## ordered NaInBiSb$_{2.5}$As$_{0.5}$ in #11
r2SCAN results
volume per atom: 32.7 Å^3/atom

## DyCuO3 in Pnma
r2SCAN+U+rVV10 results
volume per atom: 10.6 Å^3/atom

## Pd16Se7 in I-43m
r2SCAN results
volume per atom: 17.2 Å^3/atom

## LiNbGa$_2$ in #123
PBEsol results
volume per atom: 14.8 Å^3/atom

## Sc$_2$AsS in #166
r2SCAN results
volume per atom: 19.1 Å^3/atom

## Ca$_3$Y$_2$C$_{10}$ in #71
r2SCAN results
volume per atom: 14.8 Å^3/atom

## hafnium(IV) selenide in #166
rev-vdW-DF2 results
volume per atom: 25.6 Å^3/atom

## tristrontium tungstate in #88
r2SCAN+U results
volume per atom: 14.3 Å^3/atom

## Mg$_4$VO$_5$ in #139
r2SCAN+U results
volume per atom: 9.5 Å^3/atom

## PbHfO4 in Cmmm
r2SCAN results
volume per atom: 13.3 Å^3/atom

## RbTlGa2Te3 in C2/m
r2SCAN+rVV10 results
volume per atom: 34.0 Å^3/atom

## cubic inverse perovskite Ca$_3$GeO
r2SCAN+rVV10 results
volume per atom: 20.6 Å^3/atom
experiment: volume = 21.14 Å³/atom (diffraction)